K2PtH4 (I4/mmm), -0.8% [100] uniaxial strain
functional: PET-OMat-S (machine-learned potential)
cell volume per atom: 18.6 Å^3/atom

AlBiFe2O6 (R3), +3% [0001] uniaxial strain
functional: GGA-PBEsol
calculated smallest direct gap: 0.512 eV

ordered ZnS0.5Se0.5 (P3m1)
functional: GGA-PBEsol
formation energy per atom: -0.72 eV atom⁻¹

TiO2 (R32)
functional: GGA-PBE
remark: without LO-TO splitting
highest phonon wavenumber at q = 0 (without LO–TO splitting): 916 1/cm
observed: TiO2 (rutile, P42/mnm): highest zone-centre phonon = 826 cm⁻¹ (B2g, highest Raman-active mode)

Bi3Sb2Te5 (R-3m), at 4.5 gigapascals
functional: GGA-PBEsol
unit cell dimension a: 4.718 Å
c-axis lattice parameter: 44.47 Å
ρ: 8.764 g/cm3
nearest-neighbor distance averaged over all atoms: 3.094 Å
shortest Sb nearest-neighbour distance: 3.064 Å
maximum distance from Sb to its first-shell neighbors: 3.085 Å

Ag3Ga3Se2STe3, 2D slab
functional: GGA-PBE
remark: doubtful
WF: 5.16 eV

zinc-blende SiC
functional: SevenNet-l3i5 (machine-learned potential)
bulk modulus B0: 196 GPa
observed: bulk modulus = 225 GPa (β (3C), 298 K, from elastic constants)

CoPdNi (P3m1)
functional: MACE-MPA-0 (machine-learned potential)
remark: without LO-TO splitting
highest phonon wavenumber at q = 0 (without LO–TO splitting): 253 1/cm

cubic CaTiO3 (Pm-3m), at 16 GPa
functional: DFT-LDA
cell volume per atom: 10.3 Å^3/atom
observed: CaTiO3 (Pnma) at ambient pressure: volume = 11.18 Å³/atom (diffraction)

Janus SnSSe
functional: rev-vdW-DF2
elastic constant C33: 28.60 GPa
elastic constant C44: 9.91 GPa
Poisson's ratio from the Hill-averaged bulk and shear moduli: 0.252

In2Ga2SSe3, 2D slab, biaxially strained in plane by +1.5%
functional: DFT-LDA
calculated smallest direct gap: 1.519 eV

InGaO3 (C2/m), at 16 gigapascals
functional: r2SCAN meta-GGA
conduction-band effective mass: 0.24 m_e

KCaCO3F (P-6m2), (0001) in-plane biaxial strain of +2%
functional: vdW-DF-cx
conduction-band effective mass: 0.61 m_e

Hf3MoN4 (Cmmm)
functional: r2SCAN+D3(BJ)-ATM
DOS within ~0.2 eV of EF: 0.220 states/eV per atom
Hill-averaged shear modulus GH: 169.8 GPa
Young's modulus E in the Hill approximation: 426.4 GPa
Poisson's ratio from the Hill-averaged bulk and shear moduli: 0.255
polycrystalline P-wave velocity: 6.373 km/s
polycrystalline transverse sound velocity: 3.653 km/s

Ru2Si (P63/mmc)
functional: SevenNet-0 (machine-learned potential)
cell volume per atom: 13.4 Å^3/atom

Cr4MoN5 (P-6m2)
functional: GGA-PBEsol
ρ: 7.520 g/cm3
nearest-neighbor distance averaged over all atoms: 2.024 Å
unit cell dimension a: 2.699 Å
c-axis lattice parameter: 13.09 Å
average distance from the Cr site to its 6 nearest neighbors: 2.014 Å